First-principles data

## alpha-quartz BeF2 (P3121), +1.5% biaxial strain in the (0001) plane
PBEsol results
calculated band gap: 8.29 eV

## Sr2ZrNbO6 (P4/mmm), at 1.5 GPa
r²SCAN results
density of states within about 0.2 eV of the Fermi level: 0.216 states/eV per atom

## InCu7O4 (C2/m, #12), +2.25% (001) biaxial strain, out-of-plane dimension fixed
MACE-MPA-0 (machine-learned potential) results
energy relative to the unstrained cell: 5.848 meV/atom
mean in-plane stress, positive in tension: 2.707 GPa

## ZrTa3Si4 (Pmm2, #25)
PBE results
density of states within about 0.2 eV of the Fermi level: 0.438 states/eV per atom

## LiScIr4O8 (F-43m)
MACE-MPA-0 (machine-learned potential) results
remark: without LO-TO splitting
highest zone-center phonon frequency: 520 cm-1

## GeSi5N8 (Pm), +1.5% biaxial strain in the (001) plane
PBEsol results
lattice constant a: 7.793 Å
lattice constant b: 2.983 Å
lattice constant c: 7.665 Å
density: 3.514 g/cm³
mean distance to the nearest neighbour: 1.748 Å
shortest distance from N to its first shell of neighbours: 1.721 Å

## BaPbO2 (R-3m)
PBE+D3(BJ) results
lowest optical phonon at the zone centre (negative if imaginary): -120.7 cm⁻¹

## Ta3VS10 (Cm, #8)
PBE results
calculated band gap: 0.00 eV

## ScAl2B5As8 (Cm)
r²SCAN results
hole mass (harmonic mean over directions): 0.234 m_e

## SiC (P6_3/mmc, #194)
non-SCC DFTB (tight binding) results
volume: 11.5 Å³/atom
lab value: SiC (R3m): volume 10.33 Å³/atom (diffraction)

## In2TeSe (R3m, #160), (0001) in-plane biaxial strain of -3%
PBE+D3(BJ) results
lowest optical phonon at the zone centre (negative if imaginary): 33.87 cm⁻¹

## RuSbS (P2_1/c, #14), uniaxially strained by +1.5% along [010]
PBEsol results
mean electron effective mass: 0.67 m_e

## AlIn5SbAs5 (Pm)
MACE-MPA-0 (machine-learned potential) results
elastic Debye temperature: 217.6 K

## La2FeRh2Zn (Pnma, #62)
PBE results
largest spin moment on one atom: 2.800 μB

## RbMgF3 (Pm-3m, #221), keeping the CsMgF3 lattice
GW (G0W0@PBE) results
calculated band gap: 10.55 eV

## beta-InSe
LDA results
volume: 28.4 Å³/atom

## MgScAlO4 (R3m, #160), pressure: 8 GPa
PBE results
calculated band gap: 4.70 eV

## PtNiTe2 (P-3m1, #164), uniaxial [1-100] strain of +1.5%, laterally clamped
PBE results
density of states within about 0.2 eV of the Fermi level: 0.662 states/eV per atom
energy relative to the unstrained cell: 1.901 meV/atom
uniaxial stress, positive in tension: 2.087 GPa

## Li8HfO6 (R-3, #148)
PET-OMat-S+D3(BJ) (machine-learned potential) results
remark: without LO-TO splitting
highest zone-center phonon frequency: 703 cm-1

## KAu3S2 (C2/m, #12)
PBE results
hole mass (harmonic mean over directions): 1.990 m_e

## InLa (Pm-3m), on the lattice of ThLa
PET-OMat-S (machine-learned potential) results
bulk modulus: 31 GPa

## CdZn2SeTe2 (Cm, #8), (010) in-plane biaxial strain of +2.4%
Stillinger-Weber (force field) results
energy relative to the unstrained cell: 9.367 meV/atom
mean in-plane stress, positive in tension: 2.165 GPa

## Mg3HgO4 (Cmmm)
MACE-MPA-0 (machine-learned potential) results
formation energy: -2.08 eV/atom

## Ag2SnBr6 (Fm-3m, #225)
LDA results
volume: 27.0 Å³/atom